With HSE06, we obtain for Rb3NaAu2Bi2 in No. 6 a unit-cell edge length a of 6.524 Å, a cell length b of 6.775 Å, a c of 7.051 Å, a calculated density of 6.097 g cm⁻³, an average nearest-neighbor distance of 3.172 Å and a conventional unit-cell parameter β of 107.5 deg.
With r2SCAN, we obtain for Sr2IrPtGa4 in No. 38 a unit-cell edge length a of 7.383 Å, a cell length b of 4.159 Å, a c of 11.26 Å, a calculated density of 8.080 g cm⁻³, an average nearest-neighbor distance of 2.690 Å and a minimum first-shell distance around Ir of 2.556 Å.
With HSE06+D3, we obtain for In2GaTeSe2 in No. 8 (-3% uniaxial deformation along [100]) a unit-cell edge length a of 20.42 Å, a cell length b of 4.071 Å, a c of 9.008 Å, a calculated density of 5.394 g cm⁻³, an average nearest-neighbor distance of 2.608 Å and a minimum first-shell distance around Te of 2.629 Å.
With HSE06, we obtain for 3R-LaCuO2 a unit-cell edge length a of 3.835 Å, a c of 17.04 Å, a calculated density of 5.383 g cm⁻³, an average nearest-neighbor distance of 1.967 Å, a minimum first-shell distance around Cu of 1.808 Å and a longest Cu bond length in the first coordination shell of 1.808 Å. Experiment gives it a = 3.83, c = 17.1 Å (diffraction).
With HSE06, we obtain for CuPS3 in P42/mnm a unit-cell edge length a of 5.429 Å, a c of 14.85 Å, a calculated density of 2.893 g cm⁻³, an average nearest-neighbor distance of 2.087 Å, a minimum first-shell distance around P of 2.004 Å and a longest P bond length in the first coordination shell of 2.104 Å. As measured, CuPS3 (P42/mnm) has a = 5.256, c = 15.066 Å (X-ray diffraction).
With PBEsol, we obtain for Mn3Pt in Pm-3m (spins 120° order) a unit-cell edge length a of 3.671 Å, a calculated density of 12.08 g cm⁻³ and an average nearest-neighbor distance of 2.596 Å.
With r2SCAN, we obtain for Hf3RuRh2 in No. 123 (at p = 4 GPa) a unit-cell edge length a of 3.243 Å, a c of 9.509 Å, a calculated density of 13.98 g cm⁻³, an average nearest-neighbor distance of 2.784 Å, a minimum first-shell distance around Ru of 2.787 Å and a longest Ru bond length in the first coordination shell of 2.787 Å.
With r2SCAN+D3(BJ), we obtain for AsS in No. 15 a unit-cell edge length a of 9.941 Å, a cell length b of 9.240 Å, a c of 8.910 Å, a calculated density of 3.562 g cm⁻³, an average nearest-neighbor distance of 2.233 Å and a conventional unit-cell parameter β of 102.8 deg. As measured, AsS (C2/c) has a = 9.956, b = 9.308, c = 8.869 Å (single crystal, 298 K, single-crystal X-ray diffraction, on the paper's own axes). As measured, AsS (realgar, P21/c) has a density of 3.56 g/cm³ (specific gravity).
Calculations on O in No. 136 with HSE06+D3 yield a unit-cell edge length a of 4.606 Å, a c of 3.600 Å, a calculated density of 1.391 g cm⁻³, an average nearest-neighbor distance of 1.209 Å, a minimum first-shell distance around O of 1.209 Å and a longest O bond length in the first coordination shell of 1.209 Å. When O2 (γ, cubic, Pm-3n) is measured, the density is 1.32 g/cm³ (48 K, X-ray).
With PBEsol, we obtain for NaCrSe2 in P-3m1 (at 4.5 GPa) a unit-cell edge length a of 3.630 Å, a c of 6.610 Å, a calculated density of 5.128 g cm⁻³, an average nearest-neighbor distance of 2.586 Å, a minimum first-shell distance around Na of 2.866 Å and a longest Na bond length in the first coordination shell of 2.866 Å.
Calculations on W3MoO12 in No. 47 (+1.6% biaxial strain parallel to (010)) with r2SCAN yield a unit-cell edge length a of 3.865 Å, a cell length b of 5.315 Å, a c of 10.93 Å, a calculated density of 6.208 g cm⁻³, an average nearest-neighbor distance of 1.911 Å and a minimum first-shell distance around W of 1.907 Å.
With PBEsol, we obtain for Ti2MoWAg6Al6 in No. 69 a unit-cell edge length a of 7.976 Å, a cell length b of 8.211 Å, a c of 15.54 Å, a calculated density of 7.731 g cm⁻³, an average nearest-neighbor distance of 2.745 Å and a minimum first-shell distance around Al of 2.701 Å.
With r2SCAN, we obtain for Ba2ZrSTe2Se in No. 71 a unit-cell edge length a of 5.021 Å, a cell length b of 5.245 Å, a c of 17.61 Å, a calculated density of 5.243 g cm⁻³ and an average nearest-neighbor distance of 2.916 Å.
Calculations on Cu2CdSiS2Te2 in No. 5 with r2SCAN yield a unit-cell edge length a of 12.28 Å, a cell length b of 5.809 Å, a c of 5.794 Å, a calculated density of 5.243 g cm⁻³, an average nearest-neighbor distance of 2.346 Å and a conventional unit-cell parameter β of 115.9 deg.
Calculations on 4Hb-TaS2 (+0.5% biaxial strain parallel to (0001)) with r2SCAN+D3(BJ) yield a unit-cell edge length a of 3.359 Å, a c of 23.76 Å, a calculated density of 7.013 g cm⁻³, an average nearest-neighbor distance of 2.469 Å, a minimum first-shell distance around S of 2.463 Å and a longest S bond length in the first coordination shell of 2.475 Å. In experiments on unstrained TaS2 (4Hb, P63/mmc), a = 3.332, c = 23.62 Å. In experiments on unstrained TaS2 (hexagonal, P63/mmc), the density is 6.86 g/cm³.
With r2SCAN, we obtain for NiPO4 in No. 109 a unit-cell edge length a of 6.140 Å, a c of 5.416 Å, a calculated density of 5.000 g cm⁻³ and an average nearest-neighbor distance of 1.675 Å.
Calculations on PdCuAsSeS in Cmc21 with r2SCAN yield a unit-cell edge length a of 3.844 Å, a cell length b of 16.19 Å, a c of 5.989 Å, a calculated density of 6.345 g cm⁻³ and an average nearest-neighbor distance of 2.326 Å.
With HSE06, we obtain for Sr3SiO in No. 74 (+1% biaxial strain parallel to (100)) a unit-cell edge length a of 7.077 Å, a cell length b of 10.18 Å, a c of 7.218 Å, a calculated density of 3.920 g cm⁻³, an average nearest-neighbor distance of 2.683 Å and a minimum first-shell distance around Si of 3.183 Å.
Calculations on ZnWN2 in No. 186 with r2SCAN yield a unit-cell edge length a of 2.923 Å, a c of 11.48 Å, a calculated density of 10.84 g cm⁻³, an average nearest-neighbor distance of 1.994 Å, a minimum first-shell distance around W of 2.082 Å and a longest W bond length in the first coordination shell of 2.157 Å.
With PBEsol, we obtain for NpSi2 in No. 15 (+1.2% uniaxial deformation along [010]) a unit-cell edge length a of 5.493 Å, a cell length b of 5.547 Å, a c of 7.489 Å, a calculated density of 9.143 g cm⁻³, an average nearest-neighbor distance of 2.506 Å and a minimum first-shell distance around Np of 2.968 Å. In the lab, unstrained NpSi2 (tetragonal, C_c (ThSi2 type), I41/amd) shows a density of 9.03 g/cm³ (calculated from lattice constants, X-ray).
Calculations on CdSnAs2 in No. 40 (-0.75% biaxial strain parallel to (001)) with r2SCAN yield a unit-cell edge length a of 8.623 Å, a cell length b of 8.602 Å, a c of 12.24 Å, a calculated density of 5.574 g cm⁻³, an average nearest-neighbor distance of 2.604 Å and a minimum first-shell distance around Sn of 2.539 Å. Experiment gives unstrained CdSnAs2 (chalcopyrite, I-42d) a density of 5.72 g/cm³.
With r2SCAN, we obtain for Zr2InN MAX phase (+0.8% biaxial strain parallel to (0001)) a unit-cell edge length a of 3.319 Å, a c of 14.79 Å, a calculated density of 7.322 g cm⁻³, an average nearest-neighbor distance of 2.490 Å, a minimum first-shell distance around N of 2.280 Å and a longest N bond length in the first coordination shell of 2.280 Å. Experimentally, unstrained Zr2InN (MAX phase, P63/mmc) has a = 3.27, c = 14.83 Å. Experimentally, unstrained Zr2InN (hexagonal, P63/mmc) has a density of 7.53 g/cm³ (X-ray density).
With r2SCAN+rVV10, we obtain for PdS6Br2 in No. 2 a unit-cell edge length a of 4.261 Å, a cell length b of 7.245 Å, a c of 7.700 Å, a calculated density of 3.586 g cm⁻³, an average nearest-neighbor distance of 2.177 Å and a minimum first-shell distance around S of 2.041 Å.
Calculations on HfZrGa2 in No. 5 (-1.5% biaxial strain parallel to (100)) with r2SCAN yield a unit-cell edge length a of 20.42 Å, a cell length b of 5.361 Å, a c of 5.361 Å, a calculated density of 9.262 g cm⁻³, an average nearest-neighbor distance of 2.626 Å and a minimum first-shell distance around Hf of 2.763 Å.
With PBEsol, we obtain for Li2CoCrO4 in No. 12 (+1.5% uniaxial deformation along [001]) a unit-cell edge length a of 9.546 Å, a cell length b of 2.816 Å, a c of 4.987 Å, a calculated density of 4.747 g cm⁻³, an average nearest-neighbor distance of 1.963 Å and a minimum first-shell distance around O of 1.922 Å.
With PBEsol, we obtain for MgCdCo2Ni2In2 in P-4m2 (at 2 GPa) a unit-cell edge length a of 4.288 Å, a c of 6.122 Å, a calculated density of 8.876 g cm⁻³, an average nearest-neighbor distance of 2.627 Å, a minimum first-shell distance around Ni of 2.619 Å and a longest Ni bond length in the first coordination shell of 2.649 Å.
Calculations on MgSn5O6 in No. 99 with rev-vdW-DF2 yield a unit-cell edge length a of 3.865 Å, a c of 14.40 Å, a calculated density of 5.511 g cm⁻³, an average nearest-neighbor distance of 2.178 Å, a minimum first-shell distance around Sn of 2.228 Å and a longest Sn bond length in the first coordination shell of 2.267 Å.
With r2SCAN+D3(BJ), we obtain for V2CAs2 in No. 166 (-0.75% biaxial strain parallel to (0001)) a unit-cell edge length a of 2.947 Å, a c of 28.79 Å, a calculated density of 6.070 g cm⁻³, an average nearest-neighbor distance of 2.248 Å, a minimum first-shell distance around As of 2.580 Å and a longest As bond length in the first coordination shell of 2.580 Å.
With HSE06, we obtain for B-Ta2O5 in C2/c (-3% uniaxial strain along [100]) a unit-cell edge length a of 12.43 Å, a cell length b of 4.920 Å, a c of 5.572 Å, a calculated density of 8.843 g cm⁻³, an average nearest-neighbor distance of 1.880 Å and a minimum first-shell distance around Ta of 1.826 Å. When Ta2O5 (C2/c) is measured, a = 12.785, b = 4.854, c = 5.528 Å (X-ray powder diffraction, on the paper's own axes). When unstrained Ta2O5 (phase not stated) is measured, the density is 8.02 g/cm³.
Calculations on Hf2Ti4NiSb in No. 6 (-0.8% biaxial strain parallel to (100)) with r2SCAN yield a unit-cell edge length a of 5.214 Å, a cell length b of 5.122 Å, a c of 5.209 Å, a calculated density of 8.701 g cm⁻³, an average nearest-neighbor distance of 2.572 Å and a minimum first-shell distance around Ti of 2.442 Å.
Calculations on InBP2 in No. 156 (+1.5% biaxial strain parallel to (0001)) with r2SCAN yield a unit-cell edge length a of 3.700 Å, a c of 12.56 Å, a calculated density of 4.183 g cm⁻³, an average nearest-neighbor distance of 2.178 Å, a minimum first-shell distance around P of 1.955 Å and a longest P bond length in the first coordination shell of 2.477 Å.
Calculations on Si3GeC4 in No. 38 with HSE06 yield a unit-cell edge length a of 3.107 Å, a cell length b of 7.501 Å, a c of 7.632 Å, a calculated density of 3.827 g cm⁻³, an average nearest-neighbor distance of 1.876 Å and a minimum first-shell distance around C of 1.865 Å.